NbVMo2 in Fm-3m
functional: HSE06
V/N: 15.3 Å3/atom

Mg1 Ti2 Zr3 in P4/mmm
functional: HSE06
DOS within ~0.2 eV of E<sub>F</sub>: 0.722 states/eV per atom
shear modulus (VRH average): 48.94 GPa
Hill Young's modulus E<sub>H</sub>: 123.0 GPa
elastic constant C<sub>11</sub>: 165.2 GPa
elastic constant C<sub>12</sub>: 36.99 GPa
elastic constant C<sub>13</sub>: 52.62 GPa

Cu3 Hf2 Sc1 in P4/mmm
functional: PBEsol
calculated energy band gap: 0.00 eV

Cs1 Mg1 Na1 Se2 in I-4m2
functional: HSE06
V/N: 30.9 Å3/atom

3R-NbS<sub>2</sub>
functional: GFN1-xTB (tight binding)
remark: doubtful: it relaxed to a cell whose proportions differ from the given one's by over 8%
V/N: 15.9 Å3/atom

hexagonal BN
functional: r²SCAN+rVV10
lowest zone-centre optic mode frequency (negative when imaginary): 54.31 cm⁻¹
average lattice thermal conductivity at 300 K: 241.0 W/(m·K)
in-plane (⊥ c) lattice thermal conductivity at 300 K: 357.7 W/(m·K)
isotropic average of the lattice thermal conductivity tensor at 300 K in the absence of isotopic disorder: 300.3 W/(m·K)
experiment: thermal conductivity = 20 W/(m K) (α (hexagonal), ceramic), thermal conductivity = 400 W/(m K) (hexagonal, in the basal plane)

C1 Hf1 Si1 V1 in Pmn2<sub>1</sub>
functional: HSE06
calculated energy band gap: 0.00 eV

Sc2InAlN4 in P4mm
functional: SCAN
remark: doubtful: it includes the strain energy of another functional's geometry
heat of formation: -1.31 eV atom⁻¹

Hf1 Ru3 Sc2 in P4/mmm
functional: r2SCAN
remark: doubtful
intrinsic resistivity at 300 K: 5.5 μΩ cm

Ge1 Se4 Si3 Ti4 in I-42m
functional: AM05
remark: doubtful: it includes the strain energy of another functional's geometry
heat of formation: -0.95 eV atom⁻¹

Al2 Nb1 Rh1 in P4/mmm
functional: revTPSS
heat of formation: -0.69 eV atom⁻¹

Mn in R-3m, biaxially strained by +1% in the (0001) plane
functional: PBEsol
V/N: 10.5 Å3/atom
experiment: unstrained Mn (I-43m): volume = 12.21 Å³/atom (298 K, diffraction)